When Th3P4-type La3S4 is calculated with GGA-PBE, the volume is 23.9 Å³/atom. In the lab, it shows a volume of 23.52 Å³/atom (diffraction).
We ran r2SCAN meta-GGA on WCs2O4 [#227] and found that its volume is 22.6 Å³/atom.
When AgCs2TeBr6 [#139] is calculated with r2SCAN+rVV10, the volume is 35.3 Å³/atom.
When MnVSrB6 [#44] is calculated with r2SCAN meta-GGA, the volume is 9.8 Å³/atom.
We ran r2SCAN meta-GGA on Gd2HgSe4 [I-42d] and found that its volume is 28.8 Å³/atom.
We ran r2SCAN+rVV10 on MgRb4I6 [#229] and found that its volume is 48.5 Å³/atom.
When eta-carbide Ni6W6C is calculated with r2SCAN meta-GGA, the volume is 12.2 Å³/atom.
When Ni3Na2S4 [#71] is calculated with r2SCAN meta-GGA, the volume is 16.4 Å³/atom.